Q: What does DFT (r2SCAN) give for cubic Au [Fm-3m, #225]?
A: The a is 4.123 angstrom, the volumetric mass density is 18.67 g cm⁻³, the nearest-neighbor distance averaged over all atoms is 2.915 angstrom and the average distance from Au to its 12 nearest neighbors is 2.915 angstrom.
Measurements on it find a = 4.08 Å (fcc) and a density of 19.283 g/cm³ (single crystal, 296.5 K).

Q: What does DFT-PBE give for hexagonal MoPH [P-6m2, #187]?
A: The a is 3.037 angstrom, the lattice constant c is 8.470 angstrom, the volumetric mass density is 6.279 g cm⁻³, the nearest-neighbor distance averaged over all atoms is 2.121 angstrom and the shortest interatomic distance is 1.750 angstrom.

Q: What does DFT-PBEsol give for the (001) R-MnO2 surface (4.6 Å film) (remark: not the ground state)?
A: The surface energy is 0.70 J/m2.

Task: estimate the MACE-MPA-0 (machine-learned potential) result for C incorporated on the N sublattice (next to 3 Si) in rhombohedral Zr3Si3N8 [R3, #146] (1 in 16).
Answer: substitutional energy 1.81 eV

Q: What does DFT-PBEsol give for hexagonal RbLi4La [P6/mmm, #191] (remark: without LO-TO splitting)?
A: The ω_max(Γ) is 309 1/cm.

Task: estimate the DFT (r2SCAN) result for monoclinic TaAsP [C2/m, #12].
Answer: near-Fermi-level density of states (DOS, window half-width ≈ 0.2 eV) 0.084 states/eV per atom

Task: estimate the DFT (r2SCAN) result for neutral O at an interstitial site in beta-MoB (28-atom cell).
Answer: near-Fermi-level density of states (DOS, window half-width ≈ 0.4 eV) 0.380 states/eV per atom

Q: What does DFT-PBE give for tetragonal MnFeNi2 [P4/mmm, #123]?
A: The bulk modulus is 154 GPa.